DFT results

We ran DFT-PBE on Ta4AlC3 (space group P63/mmc) (remark: without LO-TO splitting) and found that its highest Γ-point phonon frequency is 704 cm⁻¹. In the lab, it shows a highest zone-centre phonon of 685 cm⁻¹ (α, highest Raman-active mode, E1g, Raman spectroscopy).
We ran r2SCAN+D4 on Cu3N (space group Pm-3m) (remark: without LO-TO splitting) and found that its highest Γ-point phonon frequency is 680 cm⁻¹. As measured, Cu3N (cubic anti-ReO3, Pm-3m) has a highest zone-centre phonon of 629.1 cm⁻¹ (film, FTIR reflectivity and transmissivity).
When zinc blende AlAs is calculated with OFR2 (remark: without LO-TO splitting), the highest Γ-point phonon frequency is 356 cm⁻¹. As measured, AlAs (F-43m) has a highest zone-centre phonon of 363 cm⁻¹ (zinc blende, Raman).
When fluorite CaF2 is calculated with HSEsol (remark: without LO-TO splitting), the highest Γ-point phonon frequency is 329 cm⁻¹. Experiment gives it a highest zone-centre phonon of 320 cm⁻¹ (fluorite, Raman spectroscopy).
When scheelite SrWO4 (space group I4_1/a) is calculated with r2SCAN+rVV10 (remark: without LO-TO splitting), the highest Γ-point phonon frequency is 935 cm⁻¹. In experiments on it, the highest zone-centre phonon is 921 cm⁻¹ (room-temperature Raman scattering).
When ferroelectric NaNO2 is calculated with revPBE+D3 (remark: without LO-TO splitting), the highest Γ-point phonon frequency is 1313 cm⁻¹. In the lab, NaNO2 (Imm2) shows a highest zone-centre phonon of 1320 cm⁻¹ (ferroelectric, 298 K, nu1 internal mode, A1; only TO frequencies listed).
We ran rVV10 on T′-Nd2CuO4 (space group I4/mmm) (remark: without LO-TO splitting) and found that its highest Γ-point phonon frequency is 493 cm⁻¹. In the lab, it shows a highest zone-centre phonon of 510 cm⁻¹ (single crystal, 300 K, infrared reflectance).
We ran r2SCAN+D4 on WTe2 (space group Pmn21) (remark: without LO-TO splitting) and found that its highest Γ-point phonon frequency is 240 cm⁻¹.